Ta2O5 (Pmm2), -0.8% uniaxial strain along [010]
functional: PET-OMat-S+D3(BJ) (machine-learned potential)
mean atomic volume: 12.5 A^3/atom
experimental value: unstrained Ta2O5 (Pmmm): volume = 12.73 Å³/atom (diffraction)

Nb3Mo3Al2 (Pmm2), -0.8% uniaxial strain along [100]
functional: r2SCAN
mean atomic volume: 16.1 A^3/atom

CuAl5 (No. 59)
functional: PBEsol
mean atomic volume: 15.4 A^3/atom

lithium manganese(III) oxide (No. 160)
functional: CHGNet 0.3.0 (machine-learned potential)
remark: not the ground state
mean atomic volume: 9.9 A^3/atom
experimental value: LiMnO2 (Pmmn): volume = 9.17 Å³/atom (diffraction)

TaW2CN2 (No. 38)
functional: LDA
mean atomic volume: 10.2 A^3/atom

Fe3Co7 (No. 38), under biaxial strain of +2% in the (001) plane
functional: EAM (force field)
mean atomic volume: 11.4 A^3/atom

AgCuCl2 (No. 156), under biaxial strain of +2.4% in the (0001) plane
functional: AM05
mean atomic volume: 23.0 A^3/atom

HfSnO4 (No. 123)
functional: PET-OMat-S (machine-learned potential)
mean atomic volume: 11.1 A^3/atom

HfSSe (No. 156)
functional: PBE+D3(BJ)
remark: doubtful
mean atomic volume: 23.0 A^3/atom

magnesium orthogermanate (No. 164), uniaxially strained by +1.6% along [11-20]
functional: PET-MAD-S 1.6+D3(BJ) (machine-learned potential)
mean atomic volume: 10.9 A^3/atom
experimental value: unstrained Mg2GeO4 (Fd-3m): volume = 10.01 Å³/atom (diffraction)

beta-NaFeO2-type zinc germanium nitride, uniaxially strained by +1.5% along [010]
functional: CHGNet 0.3.0 (machine-learned potential)
mean atomic volume: 11.7 A^3/atom
experimental value: unstrained ZnGeN2 (Pna21): volume = 11.40 Å³/atom (diffraction)

Al2B3N5 (R3m), +1.5% uniaxial strain along [0001]
functional: SevenNet-0 (machine-learned potential)
mean atomic volume: 7.8 A^3/atom

Nb2CN (No. 74)
functional: PBE
mean atomic volume: 11.1 A^3/atom

ZrSi2O6 (No. 21), pressurized to 4 GPa
functional: PBEsol
mean atomic volume: 16.5 A^3/atom

Cs2O6IBr (No. 8)
functional: SevenNet-0 (machine-learned potential)
mean atomic volume: 21.8 A^3/atom

Co3Pt2Ni3 (P-4m2), +1.6% biaxial strain in the (001) plane
functional: SevenNet-l3i5 (machine-learned potential)
mean atomic volume: 12.3 A^3/atom

Hg2Cr3O8 (P4bm)
functional: PBE+U
mean atomic volume: 22.9 A^3/atom

rock-salt yttrium monoselenide, pressurized to 1 GPa
functional: PET-OMAD-S (machine-learned potential)
mean atomic volume: 22.7 A^3/atom
experimental value: YSe (Fm-3m) at ambient pressure: volume = 23.76 Å³/atom (diffraction)

In2SeS (No. 187)
functional: PBE+D3(BJ)
mean atomic volume: 27.7 A^3/atom

Ta3Nb3V2N8 (P3m1), -1% uniaxial strain along [11-20]
functional: r2SCAN
mean atomic volume: 10.3 A^3/atom

K2PbCuBr6 (No. 225)
functional: PBEsol
mean atomic volume: 31.4 A^3/atom

LaYO3 (P-3m1)
functional: RPBE+SOC
mean atomic volume: 15.6 A^3/atom

Sr2RuNbO6 (C2/m), -2% uniaxial strain along [010]
functional: PBEsol
mean atomic volume: 12.3 A^3/atom

lithium iron nitride (No. 72), uniaxially strained by -1% along [010]
functional: PET-OMat-S (machine-learned potential)
mean atomic volume: 9.0 A^3/atom

Zr5CN4 (No. 166)
functional: PBE
mean atomic volume: 12.3 A^3/atom

Mo4S3Te5 (No. 8)
functional: r2SCAN+rVV10
mean atomic volume: 22.7 A^3/atom

TaSbO5 (I4mm)
functional: WC
mean atomic volume: 18.8 A^3/atom

Pb5S4Se (I-4m2)
functional: RPBE
mean atomic volume: 39.8 A^3/atom

Ga7YP8 (No. 156)
functional: GFN1-xTB (tight binding)
mean atomic volume: 22.7 A^3/atom

RuNiAl2 (No. 123), under biaxial strain of +2% in the (110) plane
functional: PET-MAD-S 1.6 (machine-learned potential)
mean atomic volume: 13.0 A^3/atom

SnCdSeTe (No. 160)
functional: PBEsol
mean atomic volume: 26.6 A^3/atom

Hg4SeTe3 (No. 156)
functional: RPBE
mean atomic volume: 37.7 A^3/atom